Computed values

Crystal  Symmetry  System  measured  Functional  Remark  net magnetic moment μ [Bohr magnetons per atom]
Ga2IrMn  No. 123  -  -  GGA-PBEsol  -  0.6
Mn3ZnO4  R-3m  -  -  GGA-PBEsol  -  1.8
MnS  Cmc21  +1% uniaxial strain along [001]  -  revPBE  -  0.0
Cr2CuAgSe4  No. 8  ε_biax = +3% in the (001) plane, all other strains zero  -  GGA-PBE  -  0.8
D03 Fe3Ge  -  -  saturation moment per atom 1.323 μB (saturation magnetisation)  LDA  -  1.3
Ir3CeB2  No. 191  constrained to the LuIr3B2 lattice  -  GGA-PBE  -  0.1
O3-CrNaO2  -  constrained to the NaGaO2 lattice  -  GGA-PBEsol  -  0.8
Ni9Pt2Co  No. 123  -  -  GGA-PBEsol  -  0.7
InMn2La2  No. 127  -  -  GGA-PBE  -  1.1
RuZrPb2O6  No. 160  -  -  LAK  -  0.2
Li3Al2NiO6  C2/m  -  -  LDA+U  -  0.1
Zr6RhCo6In16  Fm-3m  -  -  GGA-PBE  -  0.0
CuCo2Li3O6  No. 12  -  -  LDA+U  doubtful  0.5
SnAgCe  No. 186  -  -  PBE+D3  -  0.3
L12 NiFe3  No. 221  -  -  GGA-PBEsol  -  1.5
AgMo2Te4  No. 227  -  -  GGA-PBEsol  -  0.6
Ni2SiO5  No. 36  -  -  r²SCAN  -  0.2
Pt2TiSeTe5  No. 156  constrained to the HfPt2SeTe5 lattice  -  LDA  -  0.0
Ru2PbSrO6  No. 121  ε_biax = +1% in the (001) plane, all other strains zero  -  GGA-PBE  -  0.4
CoMnB2  No. 11  -  Co0.5Mn0.5B (alloy, Pnma): saturation moment per atom 0.4245 μB (VSM)  GGA-PBE  -  0.5
CuGe2Zn3O6  No. 99  constrained to the CuGe2Sn3O6 lattice  -  GGA-PBE  -  0.0
Co2W4C  No. 227  -  -  GGA-PBE  -  0.0
FeLiAs2O7  No. 5  constrained to the LiScAs2O7 lattice  -  GGA-PBEsol  -  0.5
MoCrS6  No. 123  pressure: 4 GPa  -  LDA  -  0.1
Mn2Co3S2  No. 166  biaxially strained by -4.5% in the (0001) plane  -  WC  -  1.0
VTiP4O14  No. 1  biaxially strained by +2% in the (001) plane  -  GGA-PBEsol  -  0.1
CoFe2Si  No. 123  -  CoFe2Si (F-43m): saturation moment per atom 1.3 μB (polycrystal, 1.8 K, SQUID magnetometry)  GGA-PBE  -  1.3
Co6LiB4  No. 187  -  -  GGA-PBEsol  -  0.0
MnCrPGe  No. 156  -  -  r²SCAN  not the ground state  0.7
V2CuO6  No. 2  biaxially strained by +1.5% in the (010) plane  -  GGA-PBEsol  -  0.1
Fe  I4/mmm  -1.5% biaxial strain in the (001) plane  Fe (bct, I4/mmm): saturation moment per atom 2.2 μB (40 K, 0.8 nm film on MgO(001), Au capped, polarised neutron reflection)  GGA-PBEsol  -  0.0
Co2ZnGe  No. 225  -  -  SCAN  -  0.3